Within DFT (PBE), LiSbCr4O8 (space group Imm2, no. 44) is found to have a maximum local spin moment of 2.693 μB.
Within hybrid DFT (HSE06), MnBiTe3 (space group C2/m, no. 12) is found to have a maximum local spin moment of 3.863 μB.
Within hybrid DFT (HSE06), beta-manganese dioxide (+2.4% biaxial strain in the (001) plane) is found to have a maximum local spin moment of 2.529 μB. In experiments on unstrained MnO2 (P42/mnm), the ordered moment is 2.34 μB (for Mn).
Within PBE+U, Mg3Co3B4O12 (space group R3) is found to have a maximum local spin moment of 2.720 μB.
Within DFT (PBE), BaCo2AsPO8 (space group R3) (-1% biaxial strain in the (0001) plane) is found to have a maximum local spin moment of 2.583 μB, an E_strain of 1.429 meV atom⁻¹ and a mean in-plane normal stress in the tension-positive convention of -1.685 GPa.
vanadium monotelluride (space group Cmcm, no. 63) (on the lattice of VSe) was studied in hybrid DFT (HSE06), where its maximum local spin moment equals 2.217 μB.
GdYN2 (space group P-6m2, no. 187) (at 15 GPa) was studied in AM05+U, where its maximum local spin moment equals 6.869 μB.
Within DFT (PBEsol), Cs2MnTe2 (space group Ibam, no. 72) (-3% uniaxial strain along [010]) is found to have a maximum local spin moment of 4.070 μB, an E_strain of 3.672 meV atom⁻¹ and an applied uniaxial stress (σ > 0 for tension) of -0.888 GPa.
barium iron niobate (space group P4/mmm, no. 123) (spins ferromagnetic) was studied in HSE03, where its maximum local spin moment equals 4.228 μB.
lithium iron(III) oxide (space group Fd-3m, no. 227) was studied in PBE+U, where its maximum local spin moment equals 4.280 μB. Experimentally, LiFeO2 (tetragonal, I41/amd) has an ordered moment of 4.5 μB (for Fe, 77 K).
alpha-Sr2VO4 was studied in hybrid DFT (HSE06), where its maximum local spin moment equals 0.809 μB.
Within vdW-DF-cx, Cr2O3 (space group R-3c) is found to have a maximum local spin moment of 2.562 μB. In the lab, Cr2O3 (R-3c) shows an ordered moment of 2.76 μB (corundum, for Cr).
Within DFT (PBE), a nanosheet of MnBi2Te4 (+1% biaxial strain in its plane) is found to have a maximum local spin moment of 4.230 μB, an E_strain of 1.263 meV atom⁻¹ and a mean normal membrane stress (tension positive) of 0.918 N/m.
AgCuCr2O4 (space group C2/m, no. 12) (+4.5% shear strain between [100] and [010]) was studied in DFT (PBEsol), where its maximum local spin moment equals 2.362 μB and its E_strain equals 1.791 meV atom⁻¹.
Within PBE+U, CaNiBO4 (space group Ccc2, no. 37) is found to have a maximum local spin moment of 2.060 μB.
Within DFT (r2SCAN), Cs2RbCo2F9 (space group P6_3/mmc, no. 194) is found to have a maximum local spin moment of 3.190 μB.
Gd3Si2S8Br (space group C2/c, no. 15) was studied in PBE+U, where its maximum local spin moment equals 6.870 μB.
A nanosheet of chromium(III) chloride (+1.5% biaxial strain in its plane) was studied in hybrid DFT (HSE06), where its maximum local spin moment equals 2.764 μB.
chromium nitride (space group I4/mmm, no. 139) was studied in revPBE, where its maximum local spin moment equals 1.972 μB. In the lab, CrN (phase not stated) shows an ordered moment of 2.4 μB (for Cr, 77 K).
Within DFT (r2SCAN), CrF2 (space group P21/c) is found to have a maximum local spin moment of 3.771 μB. As measured, CrF2 (P21/c) has an ordered moment of 3.6 μB (monoclinic distorted rutile, for Cr, neutron powder diffraction).
Within WC, a nanosheet of MnBiSbTe4 is found to have a maximum local spin moment of 4.210 μB.
Within DFT (PBE), Sc6Fe16Ge7 (space group Fm-3m) is found to have a maximum local spin moment of 1.370 μB.
Within MS2, Y2MnSe4 (space group P3m1, no. 156) (at 1.5 GPa) is found to have a maximum local spin moment of 4.219 μB.
cubic cobalt(II,III) oxide was studied in DFT (LDA), where its maximum local spin moment equals 2.150 μB. Measurements on Co3O4 (Fd-3m) find an ordered moment of 3.25 μB (for Co, 4.2 K, Co2+ site).
Within DFT (r2SCAN), SrVGeO5 (space group C2/c, no. 15) is found to have a maximum local spin moment of 1.020 μB.
Co3AlB6O15 (space group R3, no. 146) was studied in DFT (r2SCAN), where its maximum local spin moment equals 0.000 μB.
Na2NiAlF7 (space group Imma) was studied in DFT (r2SCAN), where its maximum local spin moment equals 1.770 μB. Experiment gives Na2NiAlF7 (phase not stated) an ordered moment of 1.1 μB (for Ni, 4.2 K, neutron diffraction).
Within LDA (VWN)+U, pyrochlore Y2Mn2O7 (spins ferromagnetic) is found to have a maximum local spin moment of 2.917 μB.
Within DFT (PBE), Y4ZrCo25 (space group Cmmm, no. 65) is found to have a maximum local spin moment of 1.550 μB.
TlCrVO5 (space group Pmn21) was studied in DFT (r2SCAN), where its maximum local spin moment equals 1.940 μB.
SrCdCr4O8 (space group Immm, no. 71) was studied in DFT (r2SCAN), where its maximum local spin moment equals 2.890 μB.
Cr4Ni2B (space group Fd-3m, no. 227) was studied in DFT (PBE), where its maximum local spin moment equals 0.000 μB.